First-principles data

We ran DFT-PBEsol on cubic La6 Se8 Y1 [Fm3̄m] and found that its Poisson's ratio (Hill) is 0.276, its polycrystalline longitudinal sound velocity is 4.319 km/s, its polycrystalline transverse sound velocity is 2.401 km/s and its ΘD (elastic) is 260.3 K.

We ran DFT-PBEsol on cubic Al6 La1 Mn2 Y1 [Fm3̄m] and found that its Poisson's ratio (Hill) is 0.264, its polycrystalline longitudinal sound velocity is 6.073 km/s, its polycrystalline transverse sound velocity is 3.439 km/s and its ΘD (elastic) is 427.7 K.

We ran DFT-HSE06 on cubic Al8 Cu3 Ir1 [Pm3̄m] and found that its Poisson's ratio (Hill) is 0.286, its polycrystalline longitudinal sound velocity is 5.853 km/s, its polycrystalline transverse sound velocity is 3.202 km/s and its ΘD (elastic) is 419.5 K.

We ran r2SCAN+D3(BJ) on cubic xenon (Xe) [Fm3̄m] and found that its Poisson's ratio (Hill) is 0.241.

We ran DFT-PBEsol on Pd6Mg2B [Fm-3m] and found that its Poisson's ratio (Hill) is 0.339, its polycrystalline longitudinal sound velocity is 5.122 km/s, its polycrystalline transverse sound velocity is 2.528 km/s and its ΘD (elastic) is 348.3 K.

When zinc-blende BeSe [F-43m] is calculated with DFT-r2SCAN, the Poisson's ratio (Hill) is 0.215, the polycrystalline longitudinal sound velocity is 6.054 km/s, the polycrystalline transverse sound velocity is 3.647 km/s and the ΘD (elastic) is 464.8 K.

When cubic Ba1 Ca1 O8 Y4 [F4̄3m] is calculated with DFT-HSE06, the Poisson's ratio (Hill) is 0.337, the polycrystalline longitudinal sound velocity is 6.035 km/s, the polycrystalline transverse sound velocity is 2.994 km/s and the ΘD (elastic) is 391.9 K.

When cubic Ag5 Sr1 [F4̄3m] is calculated with DFT-r2SCAN, the Poisson's ratio (Hill) is 0.403, the polycrystalline longitudinal sound velocity is 3.280 km/s, the polycrystalline transverse sound velocity is 1.325 km/s and the ΘD (elastic) is 162.2 K.

When orthorhombic Al1 Co1 Nb1 Ru1 [Pmmm] is calculated with DFT (LDA), the Poisson's ratio (Hill) is 0.345, the polycrystalline longitudinal sound velocity is 6.272 km/s, the polycrystalline transverse sound velocity is 3.054 km/s and the ΘD (elastic) is 431.1 K.

We ran DFT-PBEsol on Sc3PbO [Pm-3m] and found that its Poisson's ratio (Hill) is 0.353, its polycrystalline longitudinal sound velocity is 4.658 km/s, its polycrystalline transverse sound velocity is 2.222 km/s and its ΘD (elastic) is 287.6 K.

When cubic Sn1 Ti3 [Pm3̄m] is calculated with DFT-PBEsol, the Poisson's ratio (Hill) is 0.365.

We ran DFT-PBEsol on cubic Na2 O6 Ru1 Sc1 [Fm3̄m] and found that its Poisson's ratio (Hill) is 0.293, its polycrystalline longitudinal sound velocity is 7.786 km/s, its polycrystalline transverse sound velocity is 4.212 km/s and its ΘD (elastic) is 612.1 K.

We ran DFT-PBEsol on cubic I6 Nb1 Rb2 [Fm3̄m] and found that its Poisson's ratio (Hill) is 0.299, its polycrystalline longitudinal sound velocity is 2.110 km/s, its polycrystalline transverse sound velocity is 1.130 km/s and its ΘD (elastic) is 110.4 K.

We ran GFN1-xTB (tight binding) on cubic C1 Ge7 [P4̄3m] and found that its Poisson's ratio (Hill) is 0.312, its empirically estimated Vickers hardness is 5.453 GPa, its polycrystalline longitudinal sound velocity is 5.097 km/s, its polycrystalline transverse sound velocity is 2.666 km/s and its ΘD (elastic) is 320.5 K.

We ran DFT-HSE06 on CaIn2O4 [Fd-3m] and found that its Poisson's ratio (Hill) is 0.357, its polycrystalline longitudinal sound velocity is 5.968 km/s, its polycrystalline transverse sound velocity is 2.811 km/s and its ΘD (elastic) is 388.1 K.

We ran DFT-PBEsol on cubic N2 Na1 V1 [Fd3̄m] and found that its Poisson's ratio (Hill) is 0.425 and its polycrystalline longitudinal sound velocity is 7.319 km/s.

When Ba2WGaO6 [Fm-3m] is calculated with optPBE-vdW, the Poisson's ratio (Hill) is 0.281, the polycrystalline longitudinal sound velocity is 5.804 km/s, the polycrystalline transverse sound velocity is 3.201 km/s and the ΘD (elastic) is 447.9 K.

When modified-fluorite ruthenium dioxide is calculated with DFT-r2SCAN, the Poisson's ratio (Hill) is 0.276, the polycrystalline longitudinal sound velocity is 8.252 km/s, the polycrystalline transverse sound velocity is 4.593 km/s and the ΘD (elastic) is 719.8 K. In experiments on RuO2 (P42/mnm), the Debye temperature is 587 K (single crystal, calorimetric, T^3 term of specific heat).

When TaB [Fm-3m] is calculated with DFT-HSE06, the Poisson's ratio (Hill) is 0.236, the polycrystalline longitudinal sound velocity is 6.144 km/s, the polycrystalline transverse sound velocity is 3.611 km/s and the ΘD (elastic) is 520.9 K.

We ran DFT-PBEsol on cubic Fe1 Ga1 [Pm3̄m] and found that its Poisson's ratio (Hill) is 0.302, its polycrystalline longitudinal sound velocity is 5.973 km/s, its polycrystalline transverse sound velocity is 3.181 km/s and its ΘD (elastic) is 467.0 K.

When cubic Br3 Hg1 K1 [Pm3̄m] is calculated with HSE12s, the Poisson's ratio (Hill) is 0.350, the polycrystalline longitudinal sound velocity is 2.950 km/s, the polycrystalline transverse sound velocity is 1.417 km/s and the ΘD (elastic) is 146.0 K.

When Li2MoO4 [Fd-3m] is calculated with DFT-PBEsol, the Poisson's ratio (Hill) is 0.274, the polycrystalline longitudinal sound velocity is 5.591 km/s, the polycrystalline transverse sound velocity is 3.120 km/s and the ΘD (elastic) is 471.7 K.

We ran DFT-PBEsol on cubic Ba4 Pd1 [Pm3̄m] and found that its Poisson's ratio (Hill) is 0.252, its polycrystalline longitudinal sound velocity is 2.558 km/s, its polycrystalline transverse sound velocity is 1.473 km/s and its ΘD (elastic) is 132.8 K.

When cubic Fe1 Lu1 O6 Sr2 [Fm3̄m] is calculated with DFT-PBEsol, the Poisson's ratio (Hill) is 0.294, the polycrystalline longitudinal sound velocity is 6.250 km/s, the polycrystalline transverse sound velocity is 3.374 km/s and the ΘD (elastic) is 482.6 K.

We ran DFT-HSE06 on cubic manganese sulfide (MnS) [Fm3̄m] (remark: not the ground state) and found that its Poisson's ratio (Hill) is 0.273, its polycrystalline longitudinal sound velocity is 6.071 km/s, its polycrystalline transverse sound velocity is 3.391 km/s and its ΘD (elastic) is 428.8 K. When it is measured, the Debye temperature is 299 K (diffraction, divalent-ion scattering factors, X-ray Debye-Waller factors).

We ran DFT-HSE06 on cubic Pb3 Po4 Sr1 [Pm3̄m] and found that its Poisson's ratio (Hill) is 0.267, its polycrystalline longitudinal sound velocity is 2.795 km/s, its polycrystalline transverse sound velocity is 1.577 km/s and its ΘD (elastic) is 156.0 K.

We ran DFT-r2SCAN on cubic F3 Pd1 Tl1 [Pm3̄m] and found that its Poisson's ratio (Hill) is 0.390, its polycrystalline longitudinal sound velocity is 3.779 km/s, its polycrystalline transverse sound velocity is 1.603 km/s and its ΘD (elastic) is 215.9 K.

When B1 indium nitride (under an applied pressure of 1 GPa) is calculated with DFT-r2SCAN, the Poisson's ratio (Hill) is 0.256, the polycrystalline longitudinal sound velocity is 6.320 km/s, the polycrystalline transverse sound velocity is 3.620 km/s and the ΘD (elastic) is 514.6 K. Measurements on InN (P63mc) at ambient pressure find a Debye temperature of 660 K (298 K).

We ran PBEsol+D3 on cubic ordered Sr₀.₂₅Ca₀.₇₅O [Pm3̄m] and found that its Poisson's ratio (Hill) is 0.221, its polycrystalline longitudinal sound velocity is 7.343 km/s, its polycrystalline transverse sound velocity is 4.397 km/s and its ΘD (elastic) is 596.9 K.

We ran DFT-r2SCAN on antiperovskite Lu₃AlC [Pm3̄m] and found that its Poisson's ratio (Hill) is 0.167, its polycrystalline longitudinal sound velocity is 4.779 km/s, its polycrystalline transverse sound velocity is 3.022 km/s and its ΘD (elastic) is 358.0 K.

We ran BLYP on cubic Ge1 Hf1 Mn1 Rh1 [F4̄3m] and found that its Poisson's ratio (Hill) is 0.352, its polycrystalline longitudinal sound velocity is 4.645 km/s, its polycrystalline transverse sound velocity is 2.219 km/s and its ΘD (elastic) is 297.8 K.

When KOsO3 [Pm-3m] is calculated with DFT-r2SCAN, the Poisson's ratio (Hill) is 0.276, the polycrystalline longitudinal sound velocity is 6.875 km/s, the polycrystalline transverse sound velocity is 3.822 km/s and the ΘD (elastic) is 558.2 K.